Calculated properties

## Pd4Ag3, (101)-oriented film, thickness ≈ 8 Å, indexed as {771} in the underlying cubic cell, Au substituted for the outermost Ag
DFT (PBEsol) results
average nearest-neighbor distance ⟨d_NN⟩: 2.695 Å
thickness t measured between outermost atomic centres: 7.487 Å
distance from a substituent to the closest unsubstituted atom of the slab: 2.736 Å

## TiVSnS6 [R3], sheet, 1 layer
DFT-LDA results
remark: doubtful: it includes the strain energy of another functional's geometry
ΔH_f: -0.85 eV atom⁻¹

## ZrTi3Nb3, (001)-oriented film, ca. 15 Å thick, in the ordered crystal's own setting, outermost Zr sites occupied by Hf
optB88-vdW results
electron work function: 3.62 eV

## tetragonal PbTiO3 [P4mm]
DFT (r2SCAN) results
lattice parameter a: 3.842 Å
cell parameter along the c axis: 4.487 Å
measured: a = 3.904, c = 4.157 Å (295 K, experimental ambient value quoted from Joseph et al.)

## (010) Li3SbNi2O6 surface [C2/m], 4.5 Å thick
r²SCAN+SOC results
ionization potential (IP): 5.24 eV

## BaSrPtO3 [C2/m], P substituting for O (site 2 of 3), 1 in 18
DFT (r2SCAN) results
ΔE_sub: 4.70 eV

## VPd4Ni3Ge4 [Amm2], neutral v_Pd (next to 5 Ge, 3 Ni, 4 Pd and 1 V), 36-atom supercell, elemental reference states
DFT (r2SCAN) results
remark: doubtful
defect formation enthalpy ΔH_f: 1.42 eV

## PaO2 [Fm-3m], (110) surface, 5.7 Å film
hybrid DFT (HSE06) results
computed bandgap: 0.00 eV

## Hf3PtAl3Ge2 [P31m], neutral V_Hf, calculated in a cell of 27 atoms
DFT (PBEsol) results
DOS near E_F (about ±0.4 eV): 0.541 states/eV per atom

## Hf5Zn2Ga [I4/mmm]
r²SCAN+rVV10 results
V/N: 18.6 Å³ per atom

## TaMo3Se7Cl [Amm2], close pair
r²SCAN+D3(BJ) results
closest separation of the Cl atom pair: 3.106 Å

## ZrTiSn2S8 [P2/m], As_S (next to 2 Sn and 1 Zr), 1 of 16 replaced
SOGGA11 results
DOS near E_F (about ±0.4 eV): 0.265 states/eV per atom